{"compound": "anhydrite II (calcium sulphate)", "method": "DFT-r2SCAN", "lattice constant a [Å]": 6.998, "lattice constant b [Å]": 6.209, "lattice constant c [Å]": 7.009, "density [g/cm³]": 2.969, "mean distance to the nearest neighbour [Å]": 1.621, "measured": "a = 6.998, b = 6.245, c = 7.006 Å (diffraction, on the paper's own axes), density = 2.96 g/cm³ (anhydrous)"}
{"compound": "TaNb", "space_group": "Pm-3m", "method": "DFT-r2SCAN", "resistivity at 300 K [μΩ cm]": 16.4, "measured": "Nb0.5Ta0.5 (alloy, Im-3m): resistivity = 16.66 μΩ cm (300 K, drawn wire)"}
{"compound": "hexagonal diamond Si", "space_group": "P63/mmc", "system": "at 8 GPa", "method": "SCC-DFTB (tight binding)", "volume [Å³ per atom]": 19.0, "measured": "Si (Fd-3m) at ambient pressure: volume = 20.02 Å³/atom (298 K, diffraction)"}
{"compound": "TiAl3", "space_group": "P4/mmm", "method": "DFT (LDA)", "density of states within about 0.2 eV of the Fermi level [states/eV per atom]": 0.731, "mean Fermi velocity [10⁵ m/s]": 3.897}
{"compound": "C15 ZrV2", "space_group": "Fd-3m", "system": "fixed ZrMo2 cell", "method": "DFT-PBE", "density of states within about 0.2 eV of the Fermi level [states/eV per atom]": 2.674}
{"compound": "CsO", "space_group": "Immm", "system": "-1.2% biaxial strain in the (001) plane", "method": "PET-MAD-S 1.6 (machine-learned potential)", "volume [Å³ per atom]": 25.8, "measured": "unstrained CsO (Immm): volume = 26.11 Å³/atom (diffraction)"}
{"compound": "zinc-blende cadmium(II) selenide", "system": "under 1.5 GPa", "method": "GW (G0W0@PBEsol)", "calculated smallest direct gap [eV]": 1.279, "measured": "CdSe (zincblende, F-43m) at ambient pressure: band gap = 1.7 eV (300 K)"}
{"compound": "L12 TiRh3", "method": "DFT-PBE", "density of states within about 0.2 eV of the Fermi level [states/eV per atom]": 0.863, "mean Fermi velocity [10⁵ m/s]": 4.232}
{"compound": "3C-carborundum", "space_group": "F-43m", "system": "(110) plane strained biaxially by +1.5%", "method": "DFT-PBEsol", "density [g/cm³]": 3.141, "mean distance to the nearest neighbour [Å]": 1.895, "shortest distance from C to its first shell of neighbours [Å]": 1.895, "longest distance from C to its first shell of neighbours [Å]": 1.910, "strain normal to the (110) plane [%]": -0.426, "measured": "unstrained SiC (β, F-43m): density = 3.19 g/cm³ (whiskers)"}
{"compound": "BaAlSiH", "space_group": "P3m1", "method": "PBEsol on HSE06 bands+SOC", "hole mobility at 300 K (in the basal plane) [cm²/(V s)]": 122.5, "hole mobility at 300 K (along c) [cm²/(V s)]": 68.97, "hole mobility at 300 K (along the stress) [cm²/(V s)]": 68.97, "hole mobility at 300 K (across the stress, on average) [cm²/(V s)]": 122.5}
{"compound": "BeZnSeTe", "space_group": "R3m", "method": "DFT-PBEsol", "elastic constant C33 [GPa]": 127.2, "elastic constant C44 [GPa]": 29.97, "Poisson's ratio (Hill average)": 0.269, "longitudinal speed of sound in a polycrystal [km/s]": 4.552, "transverse speed of sound in a polycrystal [km/s]": 2.558, "elastic Debye temperature [K]": 301.6}
{"compound": "strontium nitride iodide (Sr2NI)", "space_group": "R-3m", "method": "HSE06@PBE", "calculated band gap [eV]": 2.98}
{"compound": "wurtzite aluminium nitride", "space_group": "P63mc", "system": "biaxially strained by +2% in the (0001) plane, cell otherwise fixed", "method": "DFT-PBEsol", "mean distance to the nearest neighbour [Å]": 1.924, "shortest distance from N to its first shell of neighbours [Å]": 1.924, "longest distance from N to its first shell of neighbours [Å]": 1.925}
{"compound": "NaCl-type strontium monotelluride", "system": "(001) plane strained biaxially by -0.8%", "method": "LDA (VWN)", "calculated smallest direct gap [eV]": 2.258, "measured": "unstrained SrTe (Fm-3m): smallest direct gap = 3.6 eV (optical spectroscopy)"}
{"compound": "rock-salt niobium(IV) carbide", "space_group": "Fm-3m", "system": "-1.2% [110] uniaxial strain", "method": "DFT-r2SCAN", "volume [Å³ per atom]": 11.2, "measured": "unstrained NbC (Fm-3m): volume = 11.16 Å³/atom (diffraction)"}
{"compound": "Li2O", "space_group": "Fm-3m", "system": "at 2 GPa", "method": "DFT-PBEsol", "volume [Å³ per atom]": 7.9, "measured": "Li2O (Fm-3m) at ambient pressure: volume = 8.23 Å³/atom (diffraction)"}